Simulation summary

crystal	symmetry	system	theory	theoretical bandgap energy [eV]	experiment
CuSn2	C2/m, no. 12	-	HSE06 hybrid DFT	0.0	-
MgCd3S2Se2	R3m	on the lattice of MgPb3S2Se2	TASK	1.9	-
Ge3Se2Te	C2/c, no. 15	-	HSE06 hybrid DFT	0.4	-
Ca6Al3GaAs8	P1, no. 1	-	SCAN	1.3	-
wurtzite CdS	P63mc, no. 186	+4.5% biaxial strain in the (0001) plane	HSE06 hybrid DFT	2.0	unstrained CdS (P63mc): band gap 2.58 eV (at 1.3 K)
Rb2HfCl6	P-3m1, no. 164	on the lattice of Rb2TiCl6	HSE06 hybrid DFT	5.4	-
Pb3SnSe3Te	R3m	-1% biaxial strain in the (0001) plane	HSE06 hybrid DFT	0.7	-
FrTl2NbS4	I-42m	+1.6% uniaxial strain along [110]	r²SCANh	3.4	-
Ca2Al2Se5	P-3m1, no. 164	+1% biaxial strain in the (0001) plane	HISS	2.1	-
Li3YSc2S3Te3	P31m, no. 157	-0.8% biaxial strain in the (10-10) plane	HSE06 hybrid DFT	2.0	-
BaAuAs	P63/mmc, no. 194	-	AM05	0.0	-
Ga6BAs7	R3m, no. 160	on the lattice of Al6BAs7	HSE06 hybrid DFT	0.6	-